Crystal	Symmetry	System	Functional	Volume [Å³/atom]	experiment
vanadium oxide (V8O15)	No. 2	-	GGA-PBEsol	9.8	volume = 9.90 Å³/atom (diffraction)
CuAl2AsSe2	I-4m2	-	r²SCAN	22.0	-
intermetallic CaMg2Ir	No. 63	+1% (001) biaxial strain	r²SCAN	22.3	-
francium hafnium hydride (Fr2HfH6)	No. 164	-	HSE	21.2	-
BaCO3	Pmmn	-	r²SCAN	13.3	BaCO3 (Pnma): volume = 15.19 Å³/atom (diffraction)
CF3I	No. 64	external pressure of 1 GPa	LDA	16.8	-
Zn3Sn2Te2O3	No. 1	-	HSE	21.2	-
iron silver fluoride (FeAg3F7)	No. 65	-	SevenNet-0 (machine-learned potential)	15.0	-